Calculated properties

rhombohedral Ag₄CaSb₂ in R3̄m by DFT-PBEsol -> V/N 21.3 Å^3/atom
tetragonal ZrTe in P4/nmm, -2.4% biaxial strain in the (001) plane by HSE06+D3(BJ) -> V/N 21.9 Å^3/atom; vs experimental value: unstrained ZrTe (P-6m2): volume 23.68 Å³/atom (diffraction)
trigonal In₂Cu₃Ni in P3̄m1 by mBEEF -> V/N 14.3 Å^3/atom
trigonal ZrTi₂S₄Se₂ in P3m1 by optPBE-vdW -> V/N 22.2 Å^3/atom
Ag3PS4 in P-43m, +1% biaxial strain in the (111) plane by DFT-PBEsol -> V/N 21.1 Å^3/atom; vs experimental value: unstrained Ag3PS4 (Pmn21): volume 21.32 Å³/atom (diffraction)
tetragonal Mo₄WNb₃ in P4/mmm by HISS -> V/N 16.2 Å^3/atom
tetragonal zircon BiVO4 in I41/amd by DFT (LDA) -> V/N 14.0 Å^3/atom; vs experimental value: volume 14.63 Å³/atom (diffraction)
TaRh2B4 in Immm by DFT-PBEsol -> V/N 9.4 Å^3/atom